Simulation summary

formula & symmetry & experiment & method & result \\
\hline
Ce$_{8}$C$_{3}$O$_{4}$N & R$\bar{3}$m & - & DFT-r2SCAN & Ce 5d partial density of states at the Fermi level per eV per Ce atom 0.24; Ce 4f partial density of states at the Fermi level per eV per Ce atom 1.11; C 2p partial density of states at the Fermi level per eV per C atom 0.043; O 2p partial density of states at the Fermi level per eV per O atom 0.017; N 2p partial density of states at the Fermi level per eV per N atom 0.023 \\
AlKBr$_{4}$ & Pnna & - & DFT-HSE06 & calculated bandgap 5.42 eV \\
Al$_{4}$AuCoY$_{2}$ & Amm2 & - & DFT-r2SCAN & electric field gradient V$_{zz}$ at Co 2.83 ×10²¹ V/m²; asymmetry parameter η of the Co EFG tensor 0.50; abs(C$_{Q}$) for Co 28.7 MHz; highest pure quadrupole resonance frequency of cobalt 5.99 MHz \\
FeMnB$_{3}$ & Cmcm & - & DFT-r2SCAN & 3d orbital population per Mn atom (occupied states) 5.7; occupied Mn 3d band center relative to the Fermi level -3.24 eV; 3d orbital population per Fe atom (occupied states) 6.7; occupied Fe 3d band center relative to the Fermi level -3.07 eV; 2p orbital population per B atom (occupied states) 2.7; occupied B 2p band center relative to the Fermi level -6.02 eV \\
Eu$_{3}$As$_{2}$S$_{8}$ & R$\bar{3}$c & volume = 26.34 Å³/atom (293 K, diffraction) & r2SCAN+rVV10 & atomic volume 25.0 A^3/atom \\
Ir$_{4}$RhNi & P4/mmm & - & DFT-r2SCAN & elastic constant C$_{11}$ 621 GPa; elastic constant C$_{12}$ 168 GPa; elastic constant C$_{13}$ 233 GPa; elastic constant C$_{33}$ 481 GPa; elastic constant C$_{44}$ 232 GPa; elastic constant C$_{66}$ 171 GPa \\
CrNpO$_{6}$H$_{2}$ & P$\bar{1}$ & - & r2SCAN+U & net magnetization 0.30 μ_B/atom \\
OsSrNa$_{2}$O$_{6}$ & P2$_{1}$/c & - & DFT-r2SCAN & abs(C$_{Q}$) for Sr 48.4 MHz; highest pure quadrupole resonance frequency of strontium 7.77 MHz \\
Nd2O3 & Ia-3 & - & r2SCAN shifted to the HSE06 gap & E$_{onset}$ (direct absorption, α = 10/μm) 5.82 eV; optical absorption coefficient for vertical transitions at a wavelength of 589 nm 0.00 per μm; η$_{max}$ of an ideal 0.5 μm thick solar cell (direct transitions only) 0.0 % \\
RhTa$_{8}$ & I4/mmm & - & DFT-r2SCAN & reflectance (λ = 450 nm) 53 %; reflectance (λ = 550 nm) 59 %; reflectance (λ = 633 nm) 64 %; reflectance (λ = 650 nm) 64 % \\
PtNiZr & Cmcm & - & DFT-r2SCAN & ρλ along the worst axis 17.7 ×10⁻¹⁶ Ω m² \\
Sc6MoSb2 & P-62m & - & DFT-r2SCAN & Re ε$_{r}$ at 633 nm wavelength -1.7; Im(ε) at 633 nm 19 \\
Ba2AgCuTe2F2 & P-4m2 & - & DFT-r2SCAN & effective mass of holes in the a–b plane 0.52 m₀ \\
zinc-blende InAs & F-43m & - & r2SCAN+rVV10 & 5s orbital population per In atom (occupied states) 1.0; indium 5s band centre (filled states only, valence band top at zero) -5.86 eV; 5p orbital population per In atom (occupied states) 1.7; 4s orbital population per As atom (occupied states) 1.5; arsenic 4s band centre (filled states only, valence band top at zero) -10.63 eV; 4p orbital population per As atom (occupied states) 3.8 \\
Cd$_{3}$(C$_{4}$O$_{4}$)$_{2}$(OH)$_{2}$ & C2/m & - & DFT-HSE06 & calculated bandgap 3.33 eV \\
HfZrMoAu & P4mm & - & DFT-r2SCAN & 5d orbital population per Hf atom (occupied states) 3.0; occupied Hf 5d band center relative to the Fermi level -2.19 eV; 4d orbital population per Zr atom (occupied states) 3.0; occupied Zr 4d band center relative to the Fermi level -2.02 eV; 4d orbital population per Mo atom (occupied states) 5.5; occupied Mo 4d band center relative to the Fermi level -1.64 eV \\
Zn$_{2}$CuCa$_{8}$ & Cm & - & DFT-r2SCAN & formation energy per atom -0.03 eV atom⁻¹ \\
Pd$_{5}$NbAs & P4/mmm & - & DFT-r2SCAN & d(log moment)/d(log volume) 4.27; bulk modulus B 172 GPa \\
Ga$_{2}$ZnNi$_{5}$ & Cmmm & - & DFT-r2SCAN & average volume of nickel atoms by Bader partitioning 11.5 Å^3; average volume of zinc atoms by Bader partitioning 10.9 Å^3; average volume of gallium atoms by Bader partitioning 11.4 Å^3 \\
W$_{4}$VNb$_{3}$ & P4/mmm & - & DFT-r2SCAN & reflectance (λ = 450 nm) 55 %; reflectance (λ = 550 nm) 56 %; reflectance (λ = 633 nm) 58 %; reflectance (λ = 650 nm) 60 % \\
Ca$_{3}$Ge$_{2}$N$_{2}$ & P2$_{1}$/m & - & DFT-r2SCAN & CIELAB lightness L* 62; CIELAB a* (+ red, − green) -7; CIELAB yellow-blue coordinate b* -2; C* value in CIELAB color space 7 \\
BiHfSc & I4/mmm & - & DFT-r2SCAN & average volume of scandium atoms by Bader partitioning 13.5 Å^3; average volume of hafnium atoms by Bader partitioning 20.8 Å^3; average volume of bismuth atoms by Bader partitioning 37.3 Å^3 \\
PtIrCo$_{14}$ & P4/mmm & - & DFT-r2SCAN & absolute value of the spin moment μ$_{S}$ at the Ir site (SOC included) 0.74 Bohr magnetons; absolute value of the spin moment μ$_{S}$ at the Pt site (SOC included) 0.39 Bohr magnetons; spin contribution to the total magnetic moment with SOC 27.61 μB per formula unit \\
C$_{15}$H$_{20}$O$_{2}$ & Cc & - & r2SCAN+rVV10 shifted to the HSE06 gap & n(589 nm) at 39° from c 1.59; refractive index at 589 nm in a direction 17° from the a axis 1.69; refractive index n along [010] at λ = 589 nm 1.73 \\
HfMn$_{2}$Tl$_{3}$Se$_{6}$ & C2/m & - & r2SCAN+rVV10 & ħω_p 1.80 eV; RMS Fermi velocity 3.12 ×10⁵ m/s; product of resistivity and mean free path 52.8 ×10⁻¹⁶ Ω m²; min. plasma freq. 1.41 eV; largest principal plasma frequency 2.20 eV; best-axis ρλ 39.5 ×10⁻¹⁶ Ω m² \\
C$_{12}$H$_{18}$MoS$_{6}$ & P$\bar{1}$ & - & r2SCAN+rVV10 & formation energy per atom -0.12 eV atom⁻¹ \\
Ni$_{2}$Mg$_{3}$Ca$_{2}$ & C2/m & - & DFT-r2SCAN & ħω_p 4.36 eV; RMS Fermi velocity 5.24 ×10⁵ m/s; product of resistivity and mean free path 14.4 ×10⁻¹⁶ Ω m²; min. plasma freq. 4.06 eV; largest principal plasma frequency 4.52 eV; best-axis ρλ 13.4 ×10⁻¹⁶ Ω m² \\
LaNiPdSnSb & P4/nmm & - & DFT-r2SCAN & CIELAB lightness L* 72; CIELAB a* (+ red, − green) -2; CIELAB yellow-blue coordinate b* 6; C* value in CIELAB color space 6 \\
VBaSbO$_{6}$ & P$\bar{3}$1c & - & DFT-r2SCAN & 5p orbital population per Ba atom (occupied states) 5.9; barium 5p band centre (filled states only, valence band top at zero) -9.78 eV; 3d orbital population per V atom (occupied states) 2.8; vanadium 3d band centre (filled states only, valence band top at zero) -3.08 eV; 5s orbital population per Sb atom (occupied states) 0.7; antimony 5s band centre (filled states only, valence band top at zero) -7.07 eV \\
Ga$_{4}$AuAg$_{3}$La$_{2}$ & P$\bar{4}$m2 & - & DFT-r2SCAN & imaginary part of the dielectric constant due to interband transitions at 0.5 eV 68; imaginary part of the dielectric constant due to interband transitions at 0.75 eV 40; imaginary part of the dielectric constant due to interband transitions at 1 eV 26; imaginary part of the dielectric constant due to interband transitions at 1.25 eV 21; imaginary part of the dielectric constant due to interband transitions at 1.5 eV 22; imaginary part of the dielectric constant due to interband transitions at 2 eV 13 \\
Mn$_{2}$Se$_{3}$ & C2/m & - & DFT-r2SCAN & N(E$_{F}$) 0.26 per eV per atom \\
Zn$_{2}$Pd$_{5}$As & Pbam & - & DFT-r2SCAN & 4d orbital population per Pd atom (occupied states) 9.4; occupied Pd 4d band center relative to the Fermi level -3.28 eV; 3d orbital population per Zn atom (occupied states) 10; occupied Zn 3d band center relative to the Fermi level -7.46 eV; 4s orbital population per As atom (occupied states) 1.6; occupied As 4s band center relative to the Fermi level -12.32 eV \\